With r²SCAN, we obtain for CsTi9C6O6 in C2/m a theoretical energy band gap of 0.0 eV.
Calculations on Cs2In2Sb2As in P21/c with GGA-PBEsol yield a total magnetic moment per atom of 0.0 μB/atom.
With r²SCAN, we obtain for NiFeHfTi2Mo17S39 in P1 a K0 of 50 GPa.
With r²SCAN, we obtain for Zr3Te in I-4 a {001} Wulff area fraction of 2 %.
Calculations on CaMgInSiAs in P3m1 with a fit to the RPA's screening (on r2SCAN's bands) yield an inverse screening length μ of 1.18 Å⁻¹.
With r²SCAN, we obtain for monoclinic AlNbO4 in C2/m a stabilization energy due to electron self-trapping of 0.38 eV, an electron polaron level depth (E_CBM − ε_pol) of 1.21 eV and a Nb-site electron polaron level below the conduction band edge of 1.21 eV.
Calculations on the Ni3InSnS2 (0001) surface in R-3m with RPBE (remark: on (0001), next to Ni) yield an Ea(H2(g) dissociative adsorption, RPBE) of 0.96 eV, a DFT-RPBE transition state energy for dissociative chemisorption of H2 of 0.96 eV and an E_ads(dissociated H2, adjacent fragments, RPBE) of 0.70 eV.
With r²SCAN, we obtain for the OsGaAl (010) surface in Fdd2 a work function of 4.7 eV.
With DFT-LDA, we obtain for the MoCrB2 (112) surface in I4_1md (no spin) a surface energy of 3.2 J m⁻².
Calculations on La3Al in Pm-3m (compare: structure) with PBEsol against the same structure relaxed again yield a ΔE (PBEsol) with respect to the trial's reported lower-lying structure of 16 meV per atom.
Calculations on the (010) surface of NiAl2GeO6 in Pna21 with r2SCAN+U yield a surface energy of 1.4 J m⁻².
With the study of adsorption in HSE06 (starting from r2SCAN's structures), we obtain for the Ta2Ru8Al7Si (001) surface in Amm2 a hydrogen adsorption energy calculated with the HSE06 hybrid functional of -0.95 eV, a CO adsorption energy (HSE06) of -1.14 eV and a HSE06 adsorption energy of H relative to that of CO of 0.19 eV.
With HSE, we obtain for Rb2GdScO4 in P2/m a formation enthalpy of -2.7 eV atom⁻¹.
With r2SCAN+U+rVV10, we obtain for Mn3H4As2O8 in P-3 a volume of 12 Å^3/atom.
Calculations on the (01-12) surface of TaReO6 in R3 with r²SCAN (remark: may be polar) yield a surface energy of 0.9 J m⁻².
With DD-r2SCANH with spin-orbit coupling, we obtain for Zn2Be3Si5N10 in Pc a theoretical energy band gap of 7.2 eV.
With a calculation of effective masses (r2SCAN on HSE06's structure, without spin-orbit coupling), we obtain for LiBS2 in I-42d a magnitude of the exchange splitting of the conduction band edge of 0.00 eV, an energy separation to the next conduction band at the CBM of 2.58 eV, a minimum splitting between the top two valence bands near the VBM of 0.63 eV, a mh* along the lightest direction of 0.43 mₑ, a mh* along the heaviest direction of 0.64 mₑ and an abs(Ev↑ − Ev↓) of 0.00 eV.
With r2SCAN+rVV10, we obtain for La9Rh2Te7 in Immm a volume of 33 Å^3/atom.
With r²SCAN, we obtain for Ba2Zn(BO3)2 in R-3m a volume of 12 Å^3/atom. Experimentally, Ba2Zn(BO3)2 (Pca21) has a volume of 15.12 Å³/atom (diffraction).
With r²SCAN, we obtain for the Mg2HgSn3I12 (001) surface in P-1 an E_vac − E_VBM of 5.9 eV.
With r²SCAN, we obtain for V2W in I4/mmm a mass density of 11.24 g/cc, an energy relative to the most stable decomposition products of 9 meV per atom, a cohesive energy per atom of 5.82 eV atom⁻¹ and a density of states at the Fermi level of 1.17 per eV per atom.
Calculations on MgGeS2 in R-3m with r2SCAN+rVV10 yield a mass density of 3.55 g/cc, an energy relative to the most stable decomposition products of 155 meV per atom and a cohesive energy per atom of 3.89 eV atom⁻¹.
With r²SCAN, we obtain for MgZnSiO4 in Pnma a formation enthalpy of -2.6 eV atom⁻¹.
Calculations on the Ta3NbW2Re4 (105) surface in I4/mmm with r²SCAN yield a surface energy of 3.6 J m⁻².
With mBJ, we obtain for zinc-blende CdTe in F-43m a theoretical difference between the lowest direct gap and the fundamental band gap in mBJ of 0.00 eV.
With r²SCAN, we obtain for BaSr4ZnBeTiN6 in P4/nmm a total magnetic moment per atom of 0.0 μB/atom.
With r²SCAN, we obtain for Mg2Ir6B in Fm-3m a shear modulus of 109 GPa and an E of 286 GPa.
With r²SCAN, we obtain for SiC in Aem2 a volume of 11 Å^3/atom. Experiment gives SiC (24-layer polytype, R3m) a volume of 10.37 Å³/atom (diffraction).
With r2SCAN+rVV10, we obtain for CsTh2As2P in P3m1 a mass density of 6.73 g/cc, an energy relative to the most stable decomposition products of 22 meV per atom and a cohesive energy per atom of 5.17 eV atom⁻¹.
Calculations on CsAlSe2 in C2/c with r²SCAN yield a shear modulus of 14 GPa and an E of 35 GPa.
Calculations on KGe3P3 in C2/m with r2SCAN+rVV10 yield a formation enthalpy of -0.2 eV atom⁻¹.
With r²SCAN, we obtain for the Sc2HfCO2 (10-10) surface in P6_3/mmc a work function of 3.1 eV.